We ran DFT-LDA on BaIn2SnO6 (space group R3) and found that its theoretical E_gap is 1.04 eV.
We ran HSE06+D3(BJ) on HfSSe (space group P3m1) (at a pressure of 1 GPa) and found that its theoretical E_gap is 0.81 eV.
We ran revPBE0 on WMoS4 (space group P-6m2) (uniaxial strain ∥ [11-20]: -3%, transverse dimensions constant) and found that its theoretical E_gap is 2.13 eV. As measured, unstrained WMoS4 (alloy, P63/mmc) has a band gap of 1.4 eV (photoluminescence at ambient conditions).
We ran HSE06 hybrid DFT on β-ErH2 (space group Fm-3m) (+2% biaxial strain in the (110) plane) and found that its theoretical E_gap is 0.00 eV.
When Ba2Zn3 (space group P-3m1) is calculated with HSE06 hybrid DFT, the theoretical E_gap is 0.00 eV.
When TaNb5N6 (space group P-62m) is calculated with HSE06 hybrid DFT, the theoretical E_gap is 0.00 eV.
When Cu4ZrS4 (space group I-42m) is calculated with DFT-LDA, the theoretical E_gap is 1.67 eV.
We ran DFT (PBEsol) on BaRa3F8 (space group Pm-3m) and found that its theoretical E_gap is 6.11 eV.
When Fr2Rb2Cu3AgTe4 (space group Cm) is calculated with r2SCAN meta-GGA, the theoretical E_gap is 0.71 eV.
When defect stannite ZnGa2S4 is calculated with HSE06 hybrid DFT, the theoretical E_gap is 3.10 eV.
We ran MN12-SX on WC-type NbN and found that its theoretical E_gap is 0.00 eV. Measurements on NbN (phase not stated) find a band gap of 0 eV (a metal, no gap).
When Ca2AgY (space group P4mm) is calculated with HISS+SOC, the theoretical E_gap is 0.00 eV.